DFT results

Task: estimate the PBE result for NaLiNb2O6 (space group R3, No. 146) (+1.5% biaxial strain in the (0001) plane, other dimensions held).
Answer: elastic strain energy 2.773 meV atom⁻¹ and average in-plane normal stress (+ tensile, − compressive) 2.831 GPa

Task: estimate the rev-vdW-DF2 result for La2CoNi (space group R3m, No. 160) (at 2 GPa).
Answer: electronic density of states near the Fermi level (within about 0.2 eV) 1.103 states/eV per atom

Task: estimate the PBE result for Ba2BiTaO6 (space group P4/mmm, No. 123).
Answer: atomic volume 16.3 Å^3/atom

Experiment gives unstrained Sn3PO4F3 (R3) a band gap of 4.31 eV (powder, 295 K, diffuse reflectance).
Q: What does PBE give for Sn3PO4F3 (space group R3, No. 146) (+0.5% biaxial strain in the (0001) plane)?
A: The computed Eg (direct) is 4.004 eV.

Task: estimate the SevenNet-0 (machine-learned potential) result for ZrCoP (space group F-43m, No. 216).
Answer: polycrystalline P-wave velocity 5.907 km/s, polycrystalline shear wave velocity 2.595 km/s and ΘD (elastic) 348.6 K

Task: estimate the PBEsol result for Cs2AlGaS4 (space group C2) (+2.4% biaxial strain in the (001) plane).
Answer: elastic strain energy 2.122 meV atom⁻¹ and average in-plane normal stress (+ tensile, − compressive) 0.588 GPa

Q: What does PBE+D3(BJ) give for NbW2MoS8 (space group P3m1, No. 156) (-0.8% biaxial strain in the (0001) plane) (remark: doubtful)?
A: The electronic density of states near the Fermi level (within about 0.4 eV) is 0.188 states/eV per atom.

Q: What does HSE06+D3(BJ) give for a two-dimensional crystal of Sn3GeSSe7?
A: The computed Eg (direct) is 1.249 eV.

Q: What does PBE give for Co3NiAl4 (space group R3, No. 146) (-1.5% uniaxial strain along [11-20], other dimensions held)?
A: The mean nearest-neighbor separation is 2.383 Å, the shortest bond length from Co to its first coordination sphere is 2.368 Å and the longest center-to-vertex distance in the Co coordination polyhedron is 2.884 Å.

Q: What does PBEsol give for GeSiO4 (space group Cmmm) (+2.25% shear strain between [001] and [100])?
A: The computed energy band gap is 3.04 eV.

Experimentally, unstrained KF (Fm-3m) has a volume of 19.11 Å³/atom (diffraction).
Task: estimate the PBEsol result for rock-salt KF (+2% uniaxial strain along [001]).
Answer: atomic volume 19.0 Å^3/atom

Q: What does MACE-MPA-0 (machine-learned potential) give for TiPt2Al3 (space group P-3m1, No. 164)?
A: The lowest zone-center optical phonon frequency (negative if imaginary) is 43.44 cm-1.

Task: estimate the PET-OMat-S+D3(BJ) (machine-learned potential) result for Sr2PdO3 (space group Immm) (+2% uniaxial strain along [001], other dimensions held) (remark: without LO-TO splitting).
Answer: top zone-centre optical mode 622 cm-1

Task: estimate the HSE06+D3(BJ) result for antifluorite Mg2Pb (at 4.5 GPa).
Answer: computed energy band gap 0.28 eV

Experiment gives CuBr (F-43m) a volume of 23.09 Å³/atom (diffraction).
Task: estimate the GFN1-xTB (tight binding) result for CuBr (space group Fm-3m).
Answer: atomic volume 19.9 Å^3/atom

Q: What does PET-MAD-S 1.6 (machine-learned potential) give for BiNb2Ge2Sb (space group P4mm, No. 99)?
A: The bulk modulus B0 is 109 GPa.